Y2TaNbO8 (space group C2, monoclinic), neutral O vacancy (V_O) (site 2 of 4), 24-atom supercell, referenced to the pure elements | SevenNet-0 (machine-learned potential) | formation enthalpy 6.2 eV
InCu3O2(0001) surface (space group R-3m, rhombohedral), thickness t = 9.8 Å | DFT-PBEsol | electron affinity (EA) 4.4 eV
Na5C3N6 (space group Im-3m, cubic) | optB86b-vdW (remark: doubtful) | average DOS within approximately ±0.4 eV of the Fermi level 0.363 states/eV per atom
Si5Ge3 (space group P1), neutral Ge vacancy (site 3 of 3), 32-atom cell, Ge-rich | SevenNet-0 (machine-learned potential) | formation enthalpy 1.7 eV
CsRbSnI6 (space group F-43m, cubic), Nb incorporated on the Sn sublattice (Nb_Sn), 1/4 substitution | PBE0 | cell spin magnetic moment 1 Bohr magnetons | maximum local spin moment 0.097 Bohr magnetons
K2NiF4-type Ba2RuO4 (space group I4/mmm), (001) surface, 13.3 Å film | PET-OMAD-S (machine-learned potential) | E_surf 0.4 J/m2
Li6ZnGa2 (space group C2/m) | RPBE | computed band gap 0.0 eV
sodium iodide(1 1 0) surface (space group Fm-3m, cubic), thickness t = 4.5 Å | HSEsol | electron affinity (EA) 2.1 eV; vs experimental value: NaI (Fm-3m): electron affinity 1.5 eV
Al2Cu (space group P-3m1, trigonal), Si incorporated on the Al sublattice (Si_Al), 1/18 substitution | DFT-PBE | energy of substitution 0.5 eV
hafnium(IV) silicate(0 1 0) surface (space group Cmmm, orthorhombic), thickness t = 13.1 Å | DFT-PBE | E_surf 1.1 J/m2
2H-WS2 (space group P63/mmc), sheet, 2 layers | vdW-DF-cx | IP 5.5 eV; vs experimental value: WS2 (R3m): ionisation energy 5.74 eV (film, 1 layer)
Si5C7 (space group P1, triclinic) | DFT-r2SCAN | theoretical density 3.348 g/cm3 | ⟨dNN⟩ 1.733 Å | lattice parameter a 4.602 Å | lattice parameter b 4.668 Å | unit cell dimension c 5.183 Å | average distance d_avg from Si to the 4 nearest atoms 2.012 Å
CsCl-type caesium iodide(1 1 0) surface (space group Pm-3m, cubic), thickness t = 15.9 Å | DFT-r2SCAN | electron affinity (EA) 1.0 eV; vs experimental value: CsI (Pm-3m): electron affinity 0.1 eV
ordered PtGe0.5Si0.5 (space group Pmma, orthorhombic) | PET-OMAD-S (machine-learned potential) | average volume per atom 15 A^3/atom
Sn4As3(10-11) surface (space group R-3m, rhombohedral), thickness t = 7.0 Å | DFT-PBE (remark: doubtful) | average DOS within approximately ±0.2 eV of the Fermi level 0.317 states/eV per atom
CrMo3C2N2(11-20) surface (space group P-3m1, trigonal), thickness t = 5.7 Å | DFT-PBEsol (remark: doubtful) | WF 4.2 eV
2H-lanthanum(II) bromide (space group P6_3/mmc, hexagonal), Sr incorporated on the La sublattice (Sr_La), 1/8 substitution | PBE+D3(BJ) | lattice parameter a 4.102 Å | unit cell dimension c 13.63 Å | average of the 6 shortest interatomic distances from the doping site 3.040 Å | atomic volume change ΔΩ/Ω0 0.994 %
ordered Cs0.5K0.5Br (space group R-3m, rhombohedral), neutral O interstitial defect (O_i), cell size N_atoms = 28 | revPBE+D3(BJ) | computed largest Eg near the Fermi energy 2.804 eV | computed gap between the highest occupied and lowest unoccupied levels 2.804 eV
CoMnCTe (space group Pmn2_1, orthorhombic) | SevenNet-l3i5 (machine-learned potential) | E_f 0.2 eV/atom
HgTe (space group P3221), (10-10) surface, 11.0 Å film | DFT (LDA) (remark: doubtful: it includes the strain energy of another functional's geometry) | E_surf 0.5 J/m2
HCdOCl(11-20) surface (space group P6_3mc, hexagonal), thickness t = 7.3 Å | DFT-PBEsol | E_surf 0.4 J/m2
gallium mononitride | GLLB-SC | computed smallest direct gap 3.215 eV; vs experimental value: band gap 3.44 eV (direct)
GaAl2P2Sb (space group P3m1, trigonal), neutral Ga vacancy (V_Ga), cell size N_atoms = 24 | DFT-PBEsol | mean outward NN displacement Δr around the defect -0.156 Å | largest atomic shift in the host crystal 0.181 Å
lead monosulfide(11-20) surface (space group P6_3mc, hexagonal), thickness t = 8.2 Å | revPBE | E_surf 0.3 J/m2